Calculations on TaVO5 (Pmc21) with DFT (LDA) yield a m_e* of 1.64 m₀. With MS1, we obtain for BaTeBr (Immm) a heat of formation of -1.90 eV/atom. With SCAN, we obtain for WAs2 (C2/m) an average volume per atom of 16.6 Å³ per atom. With MACE-MPA-0 (machine-learned potential), we obtain for AuNiSn (P-62m) a shear modulus (VRH average) of 7.36 GPa, an E_Hill of 21.59 GPa, a second-order elastic constant C11 of 141.7 GPa, a second-order elastic constant C12 of 131.0 GPa, a second-order elastic constant C13 of 97.11 GPa and a second-order elastic constant C33 of 106.2 GPa. With PET-MAD-S 1.6 (machine-learned potential), we obtain for TaNbIr10 (C2/m) an average volume per atom of 14.7 Å³ per atom. When unstrained InSb (F-43m) is measured, the volume is 33.85 Å³/atom (diffraction). Calculations on wurtzite indium(III) antimonide (-1.2% uniaxial strain parallel to [0001]) with DFT-HSE06 yield an average volume per atom of 34.8 Å³ per atom. Experimentally, PtTe2 (P-3m1) has a formation enthalpy of -81 kJ/mol (powder, 298.15 K, calorimetry). Calculations on PtTe2 (Pa-3) with SCAN (remark: doubtful: it includes the strain energy of another functional's geometry) yield a heat of formation of -0.36 eV/atom. With DFT-r2SCAN, we obtain for AgTeS2 (Pmn21) (under biaxial strain of +2% in the (010) plane) a calculated band gap E_g of 0.00 eV.